Computed values

| Crystal | Space group | Case | observed | Theory | Result |
|---|---|---|---|---|---|
| MgZn3SSeTe2 | Pm | - | - | PBE0@PBE | computed band-gap energy 2.69 eV |
| Mo2Se3Te | P3m1 | Bi_Se defect (site 2 of 3), 1 in every 12 substituted | Mo2Se3Te (alloy, P63/mmc): optical gap = 1.42 eV (1 layer, photoluminescence peak) | B3LYP | computed largest energy gap near the Fermi level 0.677 eV; computed HOMO-LUMO energy gap ΔE_HL 0.000 eV |